{"formula": "ordered In0.4Al0.6As0.2Sb0.8", "sg": "Imm2, no. 44", "xc": "rSCAN", "calculated lowest direct bandgap [eV]": 0.710}
{"formula": "AgF12LiSb2", "sg": "R-3m, no. 166", "case": "under 5 GPa pressure", "xc": "PBE+D3(BJ)", "calculated lowest direct bandgap [eV]": 1.569}
{"formula": "α-AlH4Na", "case": "under biaxial strain of -1.5% in the (001) plane", "xc": "GW (G0W0@PBE)", "calculated lowest direct bandgap [eV]": 7.158}
{"formula": "O6V2Zn", "sg": "C2, no. 5", "case": "under 5 GPa pressure", "xc": "PBEsol", "calculated lowest direct bandgap [eV]": 2.143, "experimental value": "O6V2Zn (C2/m) at ambient pressure: smallest direct gap = 2.6 eV (powder, diffuse reflectance)"}